As3 In4 P1 (R3m), uniaxial strain ∥ [11-20]: +2.4% by PBEsol -> atomic volume 27.8 Å^3/atom
N5 Nb1 Ti4 (R-3m), uniaxial strain ∥ [0001]: +1.6% by GFN1-xTB (tight binding) -> atomic volume 8.6 Å^3/atom
Al1 Ga1 Se3 (R-3c) by MACE-MPA-0 (machine-learned potential) -> atomic volume 22.7 Å^3/atom
O4 Ta1 Ti1 (I-4m2), uniaxial strain ∥ [100]: +1.5% by SevenNet-0 (machine-learned potential) -> atomic volume 12.6 Å^3/atom
gray selenium (Se), (11-20) biaxial strain, ε = +3.6% by r²SCAN+rVV10 -> atomic volume 27.6 Å^3/atom; vs experiment: unstrained Se (P3121): volume = 27.26 Å³/atom (diffraction)
C5 Pb2 Si3 (R3m) by PET-OMAD-S (machine-learned potential) -> atomic volume 13.2 Å^3/atom
Ge1 O8 Si3 (Immm), (001) biaxial strain, ε = +2.25% by PBEsol -> atomic volume 8.6 Å^3/atom
IrCo5 (C2/m), +1% uniaxial strain along [100] by PBEsol -> atomic volume 11.2 Å^3/atom
Bi1 Te2 Tl1 (R-3m) by PBEsol -> atomic volume 33.8 Å^3/atom
Si2 Sn1 (I4/mmm) by PBEsol -> atomic volume 18.7 Å^3/atom
F3 Ga2 In2 Sb3 (R3) by PET-MAD-S 1.6 (machine-learned potential) -> atomic volume 22.7 Å^3/atom
Ge1 Sc2 Se1 Te3 (Imm2) by LDA -> atomic volume 25.7 Å^3/atom
S3 Si2 Te3 Zn2 (C2/m) by PBEsol -> atomic volume 21.6 Å^3/atom
Fe2 Pd3 Pt3 (P4mm) by SevenNet-l3i5 (machine-learned potential) -> atomic volume 14.9 Å^3/atom
Ag4 Bi1 (Ccce), P = 1.5 GPa by PBE -> atomic volume 21.6 Å^3/atom
4H hexagonal Ag by PBEsol -> atomic volume 16.6 Å^3/atom; vs experiment: volume = 18.04 Å³/atom (diffraction)